Computed values

* MnYSi (Pnma, No. 62): r2SCAN maximum integrated spin magnetization within an atomic sphere 3.65 μB, energy difference E_non-AM − EAM between the most stable non-altermagnetic and altermagnetic orders -27 meV per magnetic atom
* Ru3Ba2O8 (C2/m, No. 12): r2SCAN maximum integrated spin magnetization within an atomic sphere 1.01 μB
* Ir5RhFe6 (Cmmm, No. 65): r2SCAN maximum integrated spin magnetization within an atomic sphere 3.37 μB, energy difference E_non-AM − EAM between the most stable non-altermagnetic and altermagnetic orders -110 meV per magnetic atom
* MnPd6Cu (P4/mmm): r2SCAN maximum integrated spin magnetization within an atomic sphere 4.17 μB
* Ti3Ge (Pmmn, No. 59): r2SCAN maximum integrated spin magnetization within an atomic sphere 0.45 μB, average spin splitting within 1 eV below the valence band maximum 0.050 eV, avg. spin splitting (CBM to CBM + 1 eV) 0.049 eV, largest transport spin polarization 7 %, energy difference E_non-AM − EAM between the most stable non-altermagnetic and altermagnetic orders 0.3 meV per magnetic atom
* FeMg3La4 (P4/mmm, No. 123): r2SCAN maximum integrated spin magnetization within an atomic sphere 3.06 μB
* ZrFeRhSi2 (I-4m2): r2SCAN maximum integrated spin magnetization within an atomic sphere 1.90 μB
* V2O3F3 (Cm, No. 8): r2SCAN+U+rVV10 maximum integrated spin magnetization within an atomic sphere 0.72 μB
* URhSn (P-62m): r2SCAN maximum integrated spin magnetization within an atomic sphere 2.31 μB; vs experimental value: ordered moment 2.1 μB (for U, by neutron scattering)
* NiMnP (P-62m, No. 189): r2SCAN maximum integrated spin magnetization within an atomic sphere 3.24 μB
* KTiS2 (R-3m): r2SCAN maximum integrated spin magnetization within an atomic sphere 0.78 μB
* Np3SrRb4O12 (Im-3m, No. 229): r2SCAN+U maximum integrated spin magnetization within an atomic sphere 0.97 μB
* UGaBa2O6 (Fm-3m, No. 225): r2SCAN+U maximum integrated spin magnetization within an atomic sphere 0.89 μB
* MnTl3Na3Br8 (R-3m, No. 166): r2SCAN+U+rVV10 maximum integrated spin magnetization within an atomic sphere 4.59 μB
* Pt3Pd3Mn2 (Pmmm, No. 47): r2SCAN maximum integrated spin magnetization within an atomic sphere 4.12 μB
* TiMn3MgO8 (C2/m, No. 12): r2SCAN+U maximum integrated spin magnetization within an atomic sphere 4.26 μB